DFT results

[MACE-MPA-0 (machine-learned potential)] L11 AuCu: E_f = 0.02 eV/atom; vs experiment: AuCu (P4/mmm): formation enthalpy -18 kJ/mol (320 K)
[DFT-HSE06] ordered WGe0.75Si1.25 (Amm2) (remark: doubtful: it includes the strain energy of another functional's geometry): E_f = -0.18 eV/atom
[PET-OMat-S (machine-learned potential)] BaLa2Co (R-3m): E_f = -0.05 eV/atom
[DFT-PBEsol] Au12Zn3Cu (Im-3m): E_f = -0.11 eV/atom
[MACE-MPA-0+D3(BJ) (machine-learned potential)] stannite-type AZTS: E_f = -0.43 eV/atom
[PET-OMat-S (machine-learned potential)] ordered InP0.5Sb0.5 (I-42d): E_f = -0.15 eV/atom
[DFT-r2SCAN] La6RhCo (R-3): E_f = -0.20 eV/atom
[DFT-r2SCAN] silver antimony disulfide (P4mm): E_f = -0.21 eV/atom; vs experiment: AgSbS2 (phase not stated): formation enthalpy -103 kJ/mol (298 K, EMF)
[DFT-PBEsol] Co2CuAl2 (I4/mmm): E_f = -0.27 eV/atom
[TM] gallium orthoniobate (P2/c) (remark: doubtful: it includes the strain energy of another functional's geometry): E_f = -2.42 eV/atom
[vdW-DF3-opt1] BaZnSe2 (Pnma) (remark: doubtful: it includes the strain energy of another functional's geometry): E_f = -1.34 eV/atom
[DFT-r2SCAN] RbAgCl3 (C2/c): E_f = -1.23 eV/atom